DFT results

We ran PBE+U on Li₂NiZrO₄ [C2/m] (uniaxial [010] strain of -2.4%) and found that its maximum atom-resolved spin moment is 1.778 μB.

We ran optB88-vdW on AuCu3-type YIn₃ [Pm3̄m] and found that its elastic stiffness c44 is 24.89 GPa, its Poisson's ratio (Voigt–Reuss–Hill average) is 0.312, its polycrystalline longitudinal elastic wave velocity vl is 3.490 km s⁻¹, its polycrystalline shear wave velocity is 1.823 km s⁻¹ and its elastic-constant Debye temperature TD is 207.0 K.

When Pt₆InBi [P4/mmm] is calculated with PET-MAD-S 1.6 (machine-learned potential), the mean atomic volume is 16.9 Å³/atom.

When Co₂Ni₂VSi₃ [Pm] is calculated with SevenNet-l3i5 (machine-learned potential), the lowest optical phonon frequency at Γ (imaginary shown as negative) is 82.02 cm^-1.

We ran r²SCAN on NaFeSn₂O₆ [C2/c] ((001) in-plane biaxial strain of +1.6%) (remark: not the ground state; doubtful) and found that its me* is 2.22 m_0.

When Al₄PAs₂Sb [Pm] ((010) in-plane biaxial strain of -1.5%) is calculated with PBEsol (remark: without LO-TO splitting), the highest Γ-point phonon frequency is 427 cm^-1.

We ran PBE on GeHf₃O₈ [P312] and found that its me* is 0.68 m_0.

Experimentally, Si0.75Ge0.25 (diamond-type random alloy, Fd-3m) has a highest zone-centre phonon of 502 cm⁻¹ (film, 300 K, Raman scattering). We ran r²SCAN on GeSi₃ [R3m] (remark: without LO-TO splitting) and found that its highest Γ-point phonon frequency is 500 cm^-1.

When ZnGa₂S₂Se₂ [C2] is calculated with PBE, the harmonic average of the effective mass of holes over crystal directions is 0.337 m_0.

When MnTi₂SnO₆ [R3] ((0001) in-plane biaxial strain of +1%) is calculated with LDA, the maximum atom-resolved spin moment is 4.702 μB.

When C (diamond, Fd-3m) is measured, the bulk modulus is 443 GPa (polycrystal, CVD diamond). When C [R3̄] is calculated with r²SCAN, the bulk modulus B0 is 377 GPa.

We ran rev-vdW-DF2 on MnPS₃ [C2/m] ((001) in-plane biaxial strain of -3%) and found that its mean atomic volume is 19.0 Å³/atom.